We ran r²SCAN on Sr₂ZnO₃ in Pnma (-1% biaxial strain in the (100) plane) and found that its cell length a is 7.286 Å, its b-axis lattice constant is 3.451 Å, its lattice parameter c is 13.78 Å, its volumetric mass density is 5.535 g/cc, its ⟨dNN⟩ is 2.163 Å and its shortest O–neighbor distance in the first coordination shell is 1.965 Å. We ran r²SCAN on Cs₂Na₂Mg₄As₃P in I4mm and found that its cell length a is 6.301 Å, its lattice parameter c is 17.34 Å, its volumetric mass density is 3.207 g/cc, its ⟨dNN⟩ is 2.924 Å, its shortest Na–neighbor distance in the first coordination shell is 3.213 Å and its d_max from Na to its first coordination shell is 3.258 Å. We ran HSE on Sc₂AlN₃ in C2/m and found that its cell length a is 10.22 Å, its b-axis lattice constant is 3.088 Å, its lattice parameter c is 8.690 Å, its volumetric mass density is 4.250 g/cc, its ⟨dNN⟩ is 2.109 Å and its β (conventional cell) is 115.1 °. We ran r²SCAN on LaAuCu2 in R3m and found that its cell length a is 4.314 Å, its lattice parameter c is 15.07 Å, its volumetric mass density is 9.492 g/cc and its ⟨dNN⟩ is 2.687 Å. We ran HSE06+D3 on C₃IN in P2₁/m and found that its cell length a is 5.564 Å, its b-axis lattice constant is 6.849 Å, its lattice parameter c is 6.099 Å, its volumetric mass density is 2.534 g/cc, its ⟨dNN⟩ is 1.343 Å and its β (conventional cell) is 93.81 °. We ran r²SCAN on RhPdAs in P4/nmm and found that its cell length a is 3.885 Å, its lattice parameter c is 6.175 Å, its volumetric mass density is 10.13 g/cc and its ⟨dNN⟩ is 2.413 Å. When alpha-hafnium nitride bromide is calculated with r²SCAN+D3(BJ), the cell length a is 3.559 Å, the b-axis lattice constant is 4.100 Å, the lattice parameter c is 8.673 Å, the volumetric mass density is 7.148 g/cc, the ⟨dNN⟩ is 2.327 Å and the mean bond length at the Br site for 2-fold coordination is 2.730 Å. When it is measured, a = 3.561, b = 4.117, c = 8.644 Å (diffraction, on the paper's own axes). We ran r²SCAN on Sc3PdO in I4/mcm and found that its cell length a is 6.090 Å, its lattice parameter c is 8.829 Å, its volumetric mass density is 5.220 g/cc and its ⟨dNN⟩ is 2.318 Å. We ran GGA-PBEsol on AgNO3 in R3c and found that its cell length a is 5.091 Å, its lattice parameter c is 16.98 Å, its volumetric mass density is 4.440 g/cc, its ⟨dNN⟩ is 1.496 Å and its closest interatomic contact involving silver is 2.404 Å. As measured, it has a = 5.16, c = 16.58 Å (diffraction structure determination). As measured, AgNO3 (orthorhombic, Pbca) has a density of 4.35 g/cm³. When AgTaCl₆ in R3̄ (+0.75% biaxial strain in the (0001) plane) is calculated with HSE, the cell length a is 6.552 Å, the lattice parameter c is 17.52 Å, the volumetric mass density is 3.836 g/cc, the ⟨dNN⟩ is 2.411 Å, the shortest Cl–neighbor distance in the first coordination shell is 2.355 Å and the d_max from Cl to its first coordination shell is 2.355 Å. We ran r²SCAN on MgZnSSe in R3m (at 1 GPa) and found that its cell length a is 3.981 Å, its lattice parameter c is 39.18 Å, its volumetric mass density is 3.720 g/cc, its ⟨dNN⟩ is 2.405 Å, its shortest Zn–neighbor distance in the first coordination shell is 2.327 Å and its d_max from Zn to its first coordination shell is 2.445 Å. We ran r²SCAN on Ga₃AlAsSb₃ in P3m1 and found that its cell length a is 4.253 Å, its lattice parameter c is 14.04 Å, its volumetric mass density is 5.107 g/cc, its ⟨dNN⟩ is 2.583 Å, its shortest As–neighbor distance in the first coordination shell is 2.474 Å and its d_max from As to its first coordination shell is 2.567 Å. When Al2CO in P-4m2 is calculated with HSE, the cell length a is 3.276 Å, the lattice parameter c is 4.117 Å, the volumetric mass density is 3.080 g/cc, the ⟨dNN⟩ is 1.924 Å and the mean bond length at the Al site for 4-fold coordination is 1.935 Å. Measurements on Al2CO (wurtzite, P63mc) find a density of 3.09 g/cm³ (X-ray density). We ran HSE on CuAu-ordered copper indium disulfide in P4̄m2 (+1.5% biaxial strain in the (110) plane) and found that its cell length a is 3.941 Å, its lattice parameter c is 5.606 Å, its volumetric mass density is 4.628 g/cc, its ⟨dNN⟩ is 2.387 Å, its shortest In–neighbor distance in the first coordination shell is 2.485 Å and its d_max from In to its first coordination shell is 2.485 Å. In experiments on unstrained CuInS2 (chalcopyrite, I-42d), the density is 4.75 g/cm³. In experiments on unstrained CuInS2 (P-4m2), a = 3.932, c = 5.498 Å (single crystal, single-crystal X-ray diffraction). When Bi₂Te₂S in C2/m is calculated with r²SCAN+D3(BJ), the cell length a is 7.370 Å, the b-axis lattice constant is 4.254 Å, the lattice parameter c is 10.45 Å, the volumetric mass density is 7.355 g/cc, the ⟨dNN⟩ is 3.014 Å and the mean bond length at the Bi site for 6-fold coordination is 3.017 Å. When Bi2Te2S (tetradymite, R-3m) is measured, the density is 7.3 g/cm³. When LaCu₄In in Cmmm is calculated with r²SCAN, the cell length a is 5.189 Å, the b-axis lattice constant is 9.448 Å, the lattice parameter c is 4.258 Å, the volumetric mass density is 8.080 g/cc and the ⟨dNN⟩ is 2.646 Å.